Within B3LYP, Ag2BrCl in P4/mmm is found to have a calculated band gap of 2.3 eV.

Within PBEsol, monoclinic I4 S1 Sb4 Se3 in Pm is found to have a calculated band gap of 1.1 eV.

Within PBE, rhombohedral Al3 As3 Ga1 P1(11-20) surface in R3m (8.0 Å slab) is found to have a calculated band gap of 1.2 eV.

trigonal ordered Mg₀.₅Zn₀.₅O(11-20) surface in P3m1 (4.9 Å slab) was studied in r2SCAN, where its calculated band gap equals 2.7 eV. Experiment gives Mg0.5Zn0.5O (alloy, P63mc) a band gap of 4.5 eV (film).